TiNb2Ru3 (space group P4/mmm)
functional: HSE
mean atomic volume: 15.1 Å³ per atom

Ga2B2AsBi3 (space group C2)
functional: vdW-DF3-opt2
mean atomic volume: 23.8 Å³ per atom

Zn2GaAl (space group C2/m), external pressure of 8 GPa
functional: r²SCAN
mean atomic volume: 14.3 Å³ per atom

MgYScPt2 (space group I-4m2), (001) in-plane biaxial strain of +1.5%
functional: r²SCAN
mean atomic volume: 21.1 Å³ per atom

zirconium disulfide (space group P63mc), (0001) in-plane biaxial strain of -1.5%
functional: r2SCAN+D3(BJ)
mean atomic volume: 22.5 Å³ per atom

zinc aluminum selenide (space group P-42m)
functional: r²SCAN
mean atomic volume: 23.9 Å³ per atom
experimental value: ZnAl2Se4 (I-4): volume = 23.58 Å³/atom (diffraction)

CaHOF (space group R3m), +1.6% biaxial strain in the (0001) plane
functional: HSE
mean atomic volume: 14.2 Å³ per atom

InGaS3 (space group P21/m)
functional: rVV10
mean atomic volume: 23.9 Å³ per atom

Na4RaP2 (space group R-3m)
functional: N12-SX
mean atomic volume: 25.5 Å³ per atom

Sc3InS6 (space group R3)
functional: WC
mean atomic volume: 20.9 Å³ per atom

Sc2InGaN4 (space group R3m)
functional: GGA-PBEsol
mean atomic volume: 11.0 Å³ per atom

Rb3AgMg4Sb4 (space group I4mm)
functional: GGA-PBEsol
mean atomic volume: 32.1 Å³ per atom

delta1-molybdenum mononitride
functional: HSE
mean atomic volume: 9.8 Å³ per atom
experimental value: MoN (P63mc): volume = 10.01 Å³/atom (diffraction)

NiAl4Si (space group P4/mmm)
functional: SCAN+rVV10
mean atomic volume: 16.1 Å³ per atom

platinum
functional: GFN1-xTB (tight binding)
mean atomic volume: 17.3 Å³ per atom
experimental value: volume = 15.08 Å³/atom (diffraction)

bcc sulfur hexafluoride, external pressure of 2 GPa
functional: HSE06+D3
remark: doubtful: two programs disagree under rVV10
mean atomic volume: 12.3 Å³ per atom
experimental value: SF6 (C2/m) at ambient pressure: volume = 12.64 Å³/atom (diffraction)